DFT results

We ran hybrid DFT (HSE06) on Ca2LaTaO6 [C2/m] and found that its mean distance between the calcium site and the 5 closest atoms is 2.393 Å.
When ScBiO3 [Cc] (+3% biaxial strain in the (100) plane) is calculated with DFT (r2SCAN), the minimum optical phonon frequency ω_min at the Γ point (imaginary modes negative) is 52.68 cm^-1, the one-third of the trace of the high-frequency dielectric tensor is 5.111 and the isotropically averaged refractive index n(λ → ∞) is 2.261.
When cubic Na3Sb [Fm-3m] (+1.5% biaxial strain in the (001) plane) is calculated with PET-MAD-S 1.6 (machine-learned potential), the average volume per atom is 25.9 A^3/atom. Experiment gives unstrained Na3Sb (P63/mmc) a volume of 29.48 Å³/atom (diffraction).
We ran ωB97X on Rb2KIrF6 [Fm-3m] and found that its average volume per atom is 18.2 A^3/atom.
We ran PET-OMat-S (machine-learned potential) on NbCo4Ag [F-43m] and found that its Voigt–Reuss–Hill shear modulus is 71.04 GPa, its E_Hill is 187.0 GPa, its C11 is 249.2 GPa, its C12 is 129.8 GPa, its C44 is 79.79 GPa and its ν_H is 0.316.
When MgGaAlSeSTe2 [P1] is calculated with DFT-LDA, the effective mass of electrons is 0.19 m_e.
We ran optB88-vdW on SrCaMgAsP [Cmc21] and found that its ΔE_f is -1.26 eV atom⁻¹.
We ran SevenNet-0 (machine-learned potential) on Si2SnGe [Cc] and found that its average volume per atom is 24.5 A^3/atom.
When Cd3ZnS4 [P-43m] is calculated with r²SCANh, the calculated smallest valence-to-conduction band gap at the same k-point is 2.338 eV.
We ran HSE03 on WRu2Ni [P4/mmm] and found that its electronic density of states near the Fermi level (within about 0.2 eV) is 0.375 states/eV per atom and its average electron speed at the Fermi level is 6.615 10⁵ m/s.
When Co2NiAl3 [C2/m] (-1.5% biaxial strain in the (001) plane) is calculated with DFT (r2SCAN), the unit-cell edge length a is 8.233 Å, the lattice constant b is 3.743 Å, the cell length c is 4.943 Å, the theoretical density is 6.125 g cm⁻³, the average nearest-neighbour interatomic distance is 2.387 Å and the shortest Co nearest-neighbour distance is 2.391 Å.
When Ta5Fe [P4/mmm] (-1.2% biaxial strain in the (100) plane) is calculated with EAM (force field), the minimum optical phonon frequency ω_min at the Γ point (imaginary modes negative) is 62.97 cm^-1.
We ran PET-OMAD-S (machine-learned potential) on Nb5Si [Cmmm] and found that its minimum optical phonon frequency ω_min at the Γ point (imaginary modes negative) is 105.6 cm^-1.
We ran PET-OMat-S (machine-learned potential) on YCuSi [P4/nmm] and found that its ΔE_f is -0.64 eV atom⁻¹.
When Zn4SSeTe2 [Cm] (+1.5% uniaxial strain along [010]) is calculated with DFT (PBEsol), the strain energy is 1.204 meV/atom and the uniaxial stress σ (positive in tension) is 1.053 GPa.
When BaLaGa4 [P6/mmm] is calculated with DFT (r2SCAN), the average volume per atom is 26.3 A^3/atom.